Within r2SCAN, ordered Sc0.2Ga0.8N (space group I-4m2) is found to have a calculated smallest direct gap of 2.432 eV. Ba2FeTaO6 (barium iron tantalate) (space group Fm-3m) was studied in PBE0 (remark: not the ground state), where its net moment equals 0.5 μB per atom. Within GAM, Zn4SeSPo2 (space group I-4) (uniaxial [110] strain of +3%, laterally clamped) is found to have an energy relative to the unstrained cell of 4.436 meV/atom and a uniaxial stress, positive in tension of 1.798 GPa. BaLa2Ir (space group R3m) was studied in PBEsol, where its density equals 6.612 g/cm³, its mean distance to the nearest neighbour equals 3.180 Å, its lattice constant a equals 4.233 Å, its lattice constant c equals 29.49 Å and its mean distance from the Ir site to its 6 nearest neighbours equals 2.846 Å. Sr2PtAl (space group R3m) was studied in MACE-MPA-0 (machine-learned potential), where its elastic constant C44 equals 7.23 GPa, its Poisson's ratio (Hill average) equals 0.327, its longitudinal speed of sound in a polycrystal equals 2.723 km/s, its transverse speed of sound in a polycrystal equals 1.381 km/s and its elastic Debye temperature equals 142.2 K. Within optB88-vdW, ScNbB2 (space group Amm2) (remark: doubtful: it includes the strain energy of another functional's geometry) is found to have an energy of formation of -0.6 eV per atom. In5GaAlAsSb6 (space group Cm) was studied in PET-MAD-S 1.6 (machine-learned potential), where its longitudinal speed of sound in a polycrystal equals 3.758 km/s, its transverse speed of sound in a polycrystal equals 2.063 km/s and its elastic Debye temperature equals 215.4 K. MgO (magnesia) (space group P3m1) was studied in PBEsol, where its volume equals 12 Å³ per atom. Experimentally, MgO (Fm-3m) has a volume of 9.34 Å³/atom (296 K, diffraction). Within LDA, RbGaH (space group R-3m) (remark: doubtful: it includes the strain energy of another functional's geometry) is found to have an energy of formation of -0.2 eV per atom. B1 strontia (biaxial ε∥ = +1.2%, (110) plane) was studied in PBEsol, where its calculated smallest direct gap equals 3.233 eV. When unstrained SrO (NaCl structure, Fm-3m) is measured, the smallest direct gap is 5.79 eV (2 K, at X). KZn4P2As (space group P4/mmm) was studied in r²SCAN+rVV10, where its hole mass (harmonic mean over directions) equals 0.566 m_e. CaGa2Se4 (calcium selenogallate) (space group P-42m) was studied in LDA (remark: doubtful), where its hole mass (harmonic mean over directions) equals 1.133 m_e.